Formula  Space group  Case  experimental value  Method  Remark  Result
MgGaAl  Pnma  -  -  Meep, on r²SCAN  -  wire-grid extinction ratio at 193 nm 3.7 dB; wire-grid transmittance at 193 nm 27 %
Ba1 Cu1  Cmcm  -  -  r²SCAN+rVV10  -  shear modulus 9 GPa; Young's modulus 22 GPa
F1 O4 P1 Sn1  Pnma  -  -  r2SCAN  -  bulk modulus 66 GPa
Ca1 In2 O4  Fd-3m  -  -  r2SCAN  -  bulk modulus 137 GPa
Co17 Mo12  R3m  -  -  r2SCAN  the magnetic order is undecided  net moment 0.71 μB per atom
As2 Ba1 Nb2 O11  R-3c  -  -  HSE06  -  volume 15.0 Å³ per atom
ScRh6Ge4  P-6m2  -  -  r2SCAN  -  resistivity at 300 K of a square wire 8 nm wide in r2SCAN, with any correction for spin-orbit coupling 48.5 μΩ cm; Drude lifetime of the electrons at 300 K in r2SCAN, with any correction for spin-orbit coupling 13.8 fs; phonon-limited resistivity at 77 K by Ziman's formula in r2SCAN, with any correction for spin-orbit coupling 6.85 μΩ cm; plasma energy in r2SCAN, with any correction for spin-orbit coupling 2.98 eV; rise of the phonon-limited resistivity with temperature at 300 K in r2SCAN, with any correction for spin-orbit coupling 0.357 % per K; ratio of the highest to the lowest resistivity by direction 1.76
Se4 Si1 Zn2  I-42m  (101) surface  -  r²SCAN+rVV10  -  surface energy 0.44 J/m²
Chevrel-phase NaMo6Se8  -  -  -  r2SCAN  -  bulk modulus 43 GPa
Ca2 Fe1 O6 Ta1  P21/m  -  -  HSE06  -  computed band gap 3.44 eV
O1 Ti5  C2/c  -  -  r²SCAN, harmonic  -  lowest optical phonon at Γ (negative if imaginary) by r2SCAN 113 cm⁻¹; highest phonon at Γ without the LO shift by r2SCAN 544 cm⁻¹; lowest phonon among the waves that double the cell (negative if imaginary) by r2SCAN 78 cm⁻¹; most imaginary phonon (negative, or 0 if there is none) by r2SCAN 0 cm⁻¹; top of the phonon spectrum by r2SCAN 544 cm⁻¹; mean phonon frequency by r2SCAN 264 cm⁻¹
Ga1 N1 Ti2  P63/mmc  gap: HSE06, wavelength: 248, period: 100, width: 30, height: 150  -  Meep, on PBEsol  -  wire-grid extinction ratio at 248 nm 35.0 dB; wire-grid transmittance at 248 nm 46 %
ZrTaC2  P4/mmm  (110) surface  -  r2SCAN  -  surface energy 1.52 J/m²
La6MoO12  R-3  -  -  perturbation theory (r²SCAN)  -  electronic permittivity, as AMSET was given it 4.6
Nb3 O12 Rb1 Te2  Pbcm  -  -  r²SCANh  -  energy of formation -2.28 eV per atom
ordered MgSn0.5Si0.5P2  I-4  temperature: 900, carriers: electrons, doping: 19  -  AMSET, without screening, in r²SCAN with spin-orbit coupling  -  mobility of electrons at 900 K by AMSET 23 cm²/(V s); Seebeck coefficient with 10¹⁹ electrons per cm³ at 900 K by AMSET -449 μV/K
Ba1 Ga2 Rh2  I4/mmm  spin polarisation off  -  r2SCAN  -  volume 20.7 Å³ per atom
Al2 Bi1 P1  I-42d  -  -  r²SCAN+rVV10  -  lattice thermal conductivity in its best direction at 300 K by the Boltzmann equation in r2SCAN 24.11 W/(m K)
Cd1 K4 P2  R-3m  -  -  r2SCAN  -  computed Kane energy of the transition across the least direct gap 0.00 eV
Fe1 Ni6  R-3  -  -  r²SCAN, with independent particles  -  film's extinction coefficient k at 248 nm 1.91; film's refractive index n at 248 nm 1.25
O2 Sn1  Pbcn  -  O2 Sn1 (P42/mnm): bulk modulus = 212.3 GPa (single crystal, 298 K, ultrasonic pulse superposition)  a learned potential, Reuss's bound at 300 K, on a structure that the potential relaxed and DFT didn't  -  Reuss bulk modulus at 300 K by a learned potential 208.6 GPa
Pb1 Sc2 Se4  Pnma  -  -  r²SCAN+rVV10  -  net moment 0.00 μB per atom
TiS  P63/mmc  -  -  LDA  -  bulk modulus 166 GPa
Ga1 Y2  Pnma  (210) surface  -  r²SCAN+rVV10  -  surface energy 1.20 J/m²
TiMoB2  Amm2  -  -  r²SCAN, quasi-harmonic to first order  -  mean linear thermal expansion at 300 K by r2SCAN 5.1 10⁻⁶/K; mean linear thermal expansion from 300 to 1000 K by r2SCAN 6.6 10⁻⁶/K; mean Grüneisen parameter at 300 K by r2SCAN 1.46; thermal pressure coefficient at 300 K by r2SCAN 4.14 MPa/K
La5Te5S2  C2/m  (101) surface  -  r²SCAN+rVV10  -  work function 3.86 eV
Gd1 Sb1 Te3  R3m  -  -  r²SCAN+rVV10  the magnetic order is undecided  largest atomic moment 7.04 μB; magnetisation 0.00 T; lead of parallel spins over the best other order -1 meV per magnetic atom
S4 Ta1 W1  P-6m2  -  -  r²SCAN, for the best-conducting or the mean polarisation  -  photon energy at which transitions between bands give an ε2 of 1 for the best-conducting or the mean polarisation 0.97 eV; energy of the lowest plasmon for the best-conducting or the mean polarisation 0.74 eV
Ba3Au2Sn3  Cmcm  (021) surface  -  r2SCAN  -  work function 2.36 eV
K2 O3 Sn1  Pnma  -  -  r²SCAN+rVV10  -  lattice thermal conductivity along a at 300 K by the Boltzmann equation in r2SCAN 2.48 W/(m K); lattice thermal conductivity along b at 300 K by the Boltzmann equation in r2SCAN 1.39 W/(m K); lattice thermal conductivity along c at 300 K by the Boltzmann equation in r2SCAN 1.07 W/(m K); free path beyond which half of the heat is carried at 300 K by the Boltzmann equation in r2SCAN 4.0 nm; mean lattice thermal conductivity with one isotope of each element at 300 K by the Boltzmann equation in r2SCAN 1.66 W/(m K); share of the heat-carrying phonons' scattering that is by four-phonon collisions at 300 K by the Boltzmann equation in r2SCAN 17.3 %
stishovite (SiO2)  P42/mnm  (100) surface  SiO2 (amorphous): mean surface energy = 0.26 J/m² (siloxane (Si-O-Si) surface)  r2SCAN  -  surface energy 1.34 J/m²
Ca3 O7 Zr2  Cmcm  -  -  r²SCAN+rVV10  -  volume 13.5 Å³ per atom